Simulation summary

TiW (space group P4/nmm) was studied in PET-OMat-S (machine-learned potential), where its volume per atom equals 16.5 Å^3/atom.
Within r2SCAN meta-GGA, BaAs2 (space group C2/c) is found to have a volume per atom of 28.9 Å^3/atom. Experimentally, BaAs2 (Pc) has a volume of 28.99 Å³/atom (diffraction).
AlTe (aluminum telluride) (space group C2/m) was studied in r2SCAN+D3(BJ)-ATM, where its volume per atom equals 31.6 Å^3/atom.
intermetallic MoCo (space group P4/mmm) was studied in r2SCAN+rVV10, where its volume per atom equals 12.6 Å^3/atom.
Within r2SCAN meta-GGA, Mn2C (manganese carbide) (space group Pnnm) is found to have a volume per atom of 10.6 Å^3/atom.
SrCu2SiSe4 (space group I-42m) was studied in HISS, where its volume per atom equals 23.1 Å^3/atom.
Ti8PbGe3 (space group Imm2) (at 2.5 GPa) was studied in r2SCAN+SOC, where its volume per atom equals 16.1 Å^3/atom.
Cd3STe2 (space group Imm2) ((001) biaxial strain, ε = -3%) was studied in Stillinger-Weber (force field), where its volume per atom equals 29.7 Å^3/atom.
Within optPBE-vdW, LaNi2PN (space group Cmcm) is found to have a volume per atom of 14.1 Å^3/atom.
Within GAM, Zr4PbGe (space group Imma) is found to have a volume per atom of 22.2 Å^3/atom.
Within DFT (PBEsol), AgSbSe2S (space group Cmc21) is found to have a volume per atom of 23.1 Å^3/atom.
Within DFT (PBEsol), PNO (space group Cc) ((001) biaxial strain, ε = +2%) is found to have a volume per atom of 13.1 Å^3/atom.
KBeSb (space group P63/mmc) was studied in DFT (PBEsol), where its volume per atom equals 27.1 Å^3/atom.
Within r2SCAN+D3(BJ)-ATM, Na2SnCl6 (space group P-31m) is found to have a volume per atom of 24.6 Å^3/atom.
Ag3BiTe4 (silver bismuth telluride) (space group I-42m) was studied in DFT-LDA, where its volume per atom equals 31.4 Å^3/atom.
Within PET-OMAD-S (machine-learned potential), KBaBiWO6 (space group F-43m) is found to have a volume per atom of 15.2 Å^3/atom.